Pb3SSe2 (C2/c, monoclinic) was studied in LDA (remark: without LO-TO splitting), where its maximum zone-center phonon frequency (no LO-TO splitting) equals 189 cm-1.

Nb4WCr (P4/mmm, tetragonal) was studied in HSE06, where its min. optical phonon freq. at Γ (imag. as negative) equals 41.76 cm-1.

ZrAl3-type Pd3In (I4/mmm) (+1% uniaxial strain along [001]) was studied in PET-OMat-S (machine-learned potential), where its min. optical phonon freq. at Γ (imag. as negative) equals 93.23 cm-1.

Within mBEEF, spinel Hf3N4 is found to have an energy per atom referenced to the I-43d structure of -120.7 meV/atom.

Within RS-DDH, Cd2GeSe4 (I-4, tetragonal) is found to have a theoretical smallest direct gap of 1.960 eV.

SnGe3S2Se2 (R3m, rhombohedral) (at 1.5 GPa) was studied in PET-OMAD-S (machine-learned potential), where its mean atomic volume equals 21.0 Å^3/atom.

Within PBEsol, Ba2CuAu (P63/mmc) (+0.75% uniaxial strain along [1-100]) (remark: without LO-TO splitting) is found to have a maximum zone-center phonon frequency (no LO-TO splitting) of 147 cm-1.

Within PET-OMAD-S (machine-learned potential), WAlO4 (Cmmm, orthorhombic) (+2% biaxial strain in the (001) plane) (remark: without LO-TO splitting) is found to have a maximum zone-center phonon frequency (no LO-TO splitting) of 817 cm-1.

Ti2Ru3RhAl2 (P4/mmm) was studied in PBEsol, where its min. optical phonon freq. at Γ (imag. as negative) equals 90.64 cm-1, its ρab (phonon-limited, 300 K) equals 8.795 micro-ohm cm, its phonon-limited resistivity along the c axis at room temperature equals 9.117 micro-ohm cm, its EPC constant λ equals 0.148 and its 300 K electron mean free path equals 19.90 nm.

Within SevenNet-0 (machine-learned potential), Ta2NbRu6Pt3 (C2/m) (at 6 GPa) is found to have a min. optical phonon freq. at Γ (imag. as negative) of 59.22 cm-1.

Within HSE06, BiOF (R-3m, rhombohedral) is found to have a mean atomic volume of 15.6 Å^3/atom. Experimentally, BiOF (P4/nmm) has a volume of 14.57 Å³/atom (diffraction).

Ti3O (R-3c, rhombohedral) was studied in mBEEF, where its mean density of states in a window of roughly ±0.2 eV centred on EF equals 0.522 states/eV per atom.

Within r2SCAN, RuCoAl (Cmcm, orthorhombic) (+0.8% biaxial strain in the (001) plane) is found to have a cell length a of 4.250 Å, a b-axis length of 8.768 Å, a cell length c of 4.203 Å, a crystal density of 7.930 g cm⁻³, an avg. NN distance rNN of 2.471 Å and a shortest Co–X distance (X in the first shell) of 2.465 Å.

Within r2SCAN, Nb2C (P-3m1, trigonal) (+2.4% biaxial strain in the (10-10) plane, other dimensions held) (remark: without LO-TO splitting) is found to have a maximum zone-center phonon frequency (no LO-TO splitting) of 602 cm-1.

Al3PAsSb (P3m1) was studied in optPBE-vdW, where its theoretical band gap equals 0.61 eV.

Within r2SCAN, ZrFe4Co (R3m) is found to have a mean density of states in a window of roughly ±0.4 eV centred on EF of 0.651 states/eV per atom, an electron spin polarization in an energy window around EF of -42.85 %, a highest zone-center phonon frequency of the computed cell of 394.6 cm-1, a maximum local spin moment of 3.113 μ_B and a ΔE_mix vs. F-43m ZrCo5 and F-43m ZrFe5 of -30.01 meV/atom.